Simulation summary

[r²SCAN+SOC] Ta4Ga2C in Pbam, No. 55: volume per atom = 15.7 Å^3/atom
[HSE06] Ni9Ga3B2C in P-3m1: volume per atom = 10.7 Å^3/atom
[PBEsol] Ti4Ir3 in R-3, No. 148: volume per atom = 14.6 Å^3/atom
[PBEsol] Ni2ZnSnPb3 in Cm, No. 8: volume per atom = 20.9 Å^3/atom
[PET-OMAD-S (machine-learned potential)] YPt4Ge in Pmma: volume per atom = 17.0 Å^3/atom
[r2SCAN] BaGeAs2 in I-42d, No. 122: volume per atom = 28.5 Å^3/atom
[r2SCAN] Sr5SnSe6 in C2/m: volume per atom = 30.5 Å^3/atom
[PBEsol] Sc2SbSe in Pnma, No. 62: volume per atom = 22.5 Å^3/atom
[PBEsol] PbCdSn2Se4 in Pmmm, No. 47: volume per atom = 25.8 Å^3/atom
[PET-OMat-S (machine-learned potential)] K2NiF4-type K2CoF4 in I4/mmm: volume per atom = 16.1 Å^3/atom
[PET-OMAD-S (machine-learned potential)] Ti4MoAl3 in I4/mmm, No. 139: volume per atom = 15.6 Å^3/atom
[r2SCAN] TiZn3 in P63/mmc: volume per atom = 14.4 Å^3/atom [experimental value: TiZn3 (Pm-3m): volume 15.20 Å³/atom (diffraction)]
[r2SCAN] NbPt2Pd6 in C2/m, No. 12: volume per atom = 15.2 Å^3/atom
[PBEsol] Ba2CdB2O6 in C2/m: volume per atom = 13.4 Å^3/atom
[PBEsol] RbAgC2 in P4/mmm, No. 123: volume per atom = 26.1 Å^3/atom
[Stillinger-Weber (force field)] ordered ZnS0.2Se0.4Te0.4 in I-4m2, No. 119: volume per atom = 24.5 Å^3/atom
[r2SCAN] CaPtO3 in P6322: volume per atom = 13.7 Å^3/atom [experimental value: CaPtO3 (Cmcm): volume 11.40 Å³/atom (diffraction)]
[r2SCAN] MgScZr in I4mm, No. 107: volume per atom = 23.4 Å^3/atom
[r2SCAN] TiTa4C4 in I4/m, No. 87: volume per atom = 12.1 Å^3/atom
[MACE-MPA-0 (machine-learned potential)] PbSe in P63/mmc, No. 194: volume per atom = 30.5 Å^3/atom [experimental value: PbSe (Fm-3m): volume 28.45 Å³/atom (120 K, diffraction)]
[r2SCAN] Ruddlesden-Popper Ba2ZrO4 in I4/mmm: volume per atom = 16.9 Å^3/atom [experimental value: volume 17.16 Å³/atom (diffraction)]
[PET-OMat-S (machine-learned potential)] ordered Mg0.25Zn0.75Se0.5S0.5 in Cmm2, No. 35: volume per atom = 22.6 Å^3/atom
[PET-OMAD-S (machine-learned potential)] La2PTe in Pmmn, No. 59: volume per atom = 29.8 Å^3/atom
[PBEsol] Ca7ZnRu2O12 in R32: volume per atom = 12.2 Å^3/atom